Computed values

NiWO4 (P2_1/c, #14); r²SCAN; energy of formation: -1.92 eV per atom [observed: NiWO4 (P2/c): formation enthalpy -1130 kJ/mol (298 K, Kubaschewski's thermochemical tables)]
HgSb2SeSCl2 (Cm, #8); DD-r2SCANH; calculated band gap: 1.33 eV
pyrite-type PdN2, (1 1 0)-oriented surface, 3.4 Å thick film; LDA (remark: doubtful: a label or description may not fit the structure that was computed); work function: 4.95 eV
Ga2Al3P5 (I-4m2, #119), S_P (site 1 of 3), 1/25 substitution; HSE06 (remark: doubtful: it includes the strain energy of another functional's geometry); substitution energy: 0.68 eV
Bi2Pd (Fm-3m, #225); r²SCAN; density of states within about 0.2 eV of the Fermi level: 0.357 states/eV per atom; mean Fermi velocity: 8.281 10⁵ m/s
Ga6PSb2As3 (P1, #1); PET-OMat-S (machine-learned potential); volume: 25.2 Å³ per atom
Ba2Pd6GeAs (R-3m), (11-20) surface, 6.7 Å film; PBEsol; density of states within about 0.2 eV of the Fermi level: 0.487 states/eV per atom
Sc2S3 (Fddd, #70); r2SCAN+D3(BJ); energy of formation: -2.31 eV per atom [observed: formation enthalpy -1171.5 kJ/mol (298 K)]
Pt5Zn (P4/mmm, #123); PET-OMat-S (machine-learned potential); volume: 15.3 Å³ per atom
ScIn2Ga3N6 (Cm, #8), neutral In_Ga (site 1 of 3), 36-atom supercell; r²SCAN; mean outward shift of the defect site's first shell of neighbours: 0.159 Å; largest shift of a host atom: 0.166 Å
TaW2Mo8 (C2/m, #12), (0 0 1)-oriented surface, 17.8 Å thick film; HSE06; calculated band gap: 0.00 eV
MgZnSn2As4 (I-4); LDA; calculated gap between filled and empty levels: 0.054 eV
In3Ga2As4Sb (R3m, #160), (11-20)-oriented surface, 8.5 Å thick film; HISS; calculated smallest direct gap: 1.757 eV
CaZnGa3, film with its surfaces parallel to the (100) planes, ≈8 Å thick, Ca → Sr substitution at the outermost Ca sites; PBEsol (remark: doubtful); density of states within about 0.2 eV of the Fermi level: 0.488 states/eV per atom
Sc2SbBi (Pbcm, #57), (0 1 0)-oriented surface, 7.2 Å thick film; r2SCAN+SOC; electron affinity: 4.59 eV
LaRhIn (P31m, #157), neutral La_In, 27-atom simulation cell, with respect to the elemental phases; r2SCAN+SOC; defect formation energy: 0.46 eV
KRh2P2 (I4/mmm, #139), (1 0 1)-oriented surface, 11.1 Å thick film; r²SCAN; surface energy: 1.03 J/m²
LaPdNi3B (P6/mmm, #191), neutral V_La (18-fold site), 36-atom supercell; HSE12; density of states within about 0.4 eV of the Fermi level: 0.206 states/eV per atom
CaRh2B2 (Fddd, #70), (0 1 0)-oriented surface, 4.6 Å thick film; LDA; density of states within about 0.2 eV of the Fermi level: 0.453 states/eV per atom
ZrNb2Mo2 (Cmcm, #63), (0 0 1)-oriented surface, 9.3 Å thick film; HSE03; density of states within about 0.2 eV of the Fermi level: 1.010 states/eV per atom
TiCrN2 (P-3m1, #164), vanadium dopant on a Cr site (site 2 of 2), 1/12 substitution; r²SCAN (remark: not the ground state; doubtful); density of states within about 0.4 eV of the Fermi level: 0.292 states/eV per atom; spin polarisation near the Fermi level: -13.55 %; net spin moment of the cell: 27.05 μB; largest spin moment on one atom: 2.590 μB
Nb4Cr4CN3 (Amm2), neutral Cr-on-Nb antisite (next to 5 N), 24-atom cell; HSE06 (remark: doubtful); net spin moment of the cell: 2.997 μB; largest spin moment on one atom: 2.800 μB
Y2Sn3Sb (I4_1/amd, #141); LDA; density of states within about 0.4 eV of the Fermi level: 0.380 states/eV per atom
TaNb9 (P4/mmm, #123), (1 0 1)-oriented surface, 12.8 Å thick film; HISS; work function: 3.57 eV